Computed values

* CdCN2 (R-3m): r2SCAN+rVV10 average volume per atom 13.0 Å3/atom [observed: volume = 13.10 Å³/atom (diffraction)]